| Crystal | Space group | System | Method | Remark | Result | measured |
|---|---|---|---|---|---|---|
| CaSbO2Cl | P21/m, monoclinic | (001) biaxial strain, ε = -1% | DFT (r2SCAN) | without LO-TO splitting | highest Γ-point phonon frequency 650 1/cm | - |
| Hg2STe | P-4m2, tetragonal | (001) biaxial strain, ε = +3% | Stillinger-Weber (force field) | - | volume per atom 29.7 Å³ per atom | - |
| vanadium monosulfide | Pnma, orthorhombic | - | DFT (r2SCAN) | without LO-TO splitting | highest Γ-point phonon frequency 405 1/cm | - |
| BaTiN2 | P4/nmm, tetragonal | - | DFT (PBEsol) | doubtful | me* 0.22 m₀ | - |
| BaGeF6 | R-3m | - | PBEsol+D3(BJ) | - | calculated smallest valence-to-conduction band gap at the same k-point 5.943 eV | - |
| tungsten oxytribromide | C2/m, monoclinic | under uniaxial strain of +2% in the [100] direction | vdW-DF-cx | - | volume per atom 24.9 Å³ per atom | - |
| LaAg2SnGe | I4mm, tetragonal | - | PET-OMat-S (machine-learned potential) | - | formation energy per atom -0.46 eV atom⁻¹ | - |
| La2Ru2GeSi | P4mm, tetragonal | 6 GPa | DFT (PBEsol) | - | average DOS within approximately ±0.2 eV of the Fermi level 0.755 states/eV per atom | - |
| HfZrCGe | P-6m2, hexagonal | - | DFT (PBEsol) | - | bulk modulus B 161 GPa | - |
| MgTiN2 | R-3m, rhombohedral | - | revM06 | - | calculated smallest valence-to-conduction band gap at the same k-point 4.402 eV | - |
| Pd2InF8 | C2/m, monoclinic | - | DFT (r2SCAN) | doubtful: it includes the strain energy of another functional's geometry | formation energy per atom -1.86 eV atom⁻¹ | - |
| MgHg3S4 | I-42m | - | mBJ | - | directionally averaged hole effective mass (harmonic mean) 0.467 m₀ | - |
| Ag4Al3 | Immm, orthorhombic | (001) biaxial strain, ε = +2% | DFT (LDA) | - | average DOS within approximately ±0.2 eV of the Fermi level 0.284 states/eV per atom | - |
| SiH3I | Pmn21 | at 3 GPa | HSE06+BSE | - | RI at 589 nm (incl. excitons) 2.228 | - |
| Li2BaSrSb2 | P-4m2, tetragonal | - | DFT (r2SCAN) | without LO-TO splitting | highest Γ-point phonon frequency 244 1/cm | - |
| CoCuPt8 | Cmmm, orthorhombic | - | hybrid DFT (HSE06) | - | magnetic moment per atom 0.58 μB/atom | - |
| silver thioarsenate | I-42m, tetragonal | - | BEEF-vdW | - | volume per atom 24.1 Å³ per atom | Ag3AsS4 (Pmn21): volume = 22.33 Å³/atom (diffraction) |
| RhCuTe4 | P2/m, monoclinic | under uniaxial strain of -1.6% in the [100] direction | SevenNet-l3i5 (machine-learned potential) | - | frequency of the lowest Γ-point optical mode (negative values denote imaginary frequencies) 36.74 1/cm | - |
| MgCu2Te2 | R-3m, rhombohedral | - | hybrid DFT (HSE06) | - | mass density 6.065 g/cm3; mean nearest-neighbour (NN) spacing 2.638 Å; lattice parameter a 4.279 Å; cell parameter along the c axis 21.07 Å; average distance from the Te site to its 7 nearest neighbors 2.806 Å | - |
| Sr2SI2 | P-3m1 | - | HSE06+D3 | - | volume per atom 37.7 Å³ per atom | - |
| Pb2HgSnSe4 | P2/m | - | PET-OMAD-S (machine-learned potential) | - | formation energy per atom -0.39 eV atom⁻¹ | - |
| AgTl2GaF6 | P-3m1, trigonal | - | DFT (PBEsol) | - | formation energy per atom -1.92 eV atom⁻¹ | - |
| Hf3Nb5Ru4 | I4/mmm, tetragonal | under uniaxial strain of +2% in the [001] direction, other dimensions fixed | DFT (r2SCAN) | without LO-TO splitting | highest Γ-point phonon frequency 228 1/cm | - |
| Mg3ZnTe4 | R-3m, rhombohedral | - | PET-MAD-S 1.6 (machine-learned potential) | without LO-TO splitting | highest Γ-point phonon frequency 271 1/cm | - |
| Y3ScO | Pm-3m | - | DFT (PBEsol) | - | direction-averaged Drude plasma frequency 3.323 eV; ⟨ρλ⟩ (orientational average) 12.74 10⁻¹⁶ Ω m²; Poisson's ratio (Hill) 0.314; isotropic aggregate VP 4.785 km/s; vt (polycrystal) 2.489 km/s; θD from elastic constants 295.4 K | - |
| WMoRhRu | Pmmm | - | MS2 | - | average DOS within approximately ±0.2 eV of the Fermi level 0.750 states/eV per atom; mean carrier speed at the Fermi energy 5.921 10⁵ m/s | - |
| Sc2ZnAl | P4/mmm | - | AM05 | doubtful: it includes the strain energy of another functional's geometry | formation energy per atom -0.42 eV atom⁻¹ | - |
| CsLiHgF6 | P312, trigonal | - | r2SCAN+D3(BJ)-ATM | - | volume per atom 18.4 Å³ per atom | - |
| MgAgZn | I4mm, tetragonal | - | hybrid DFT (HSE06) | doubtful: the k-mesh, or the interpolation on it, may be too coarse | average DOS within approximately ±0.2 eV of the Fermi level 0.232 states/eV per atom; mean carrier speed at the Fermi energy 12.18 10⁵ m/s | - |
| CdHgSnGeAs4 | I-4, tetragonal | - | PET-MAD-S 1.6 (machine-learned potential) | - | bulk modulus B 59 GPa | - |
| Sn5ZnS3Se3 | R3, rhombohedral | - | r2SCAN+rVV10+SOC | - | formation energy per atom -0.30 eV atom⁻¹ | - |
| Sc3Se2SF3 | R32, rhombohedral | - | DFT (PBEsol) | - | c13 57.49 GPa; c33 173.2 GPa; c44 46.13 GPa; Poisson's ratio (Hill) 0.334; isotropic aggregate VP 5.993 km/s; vt (polycrystal) 2.993 km/s | - |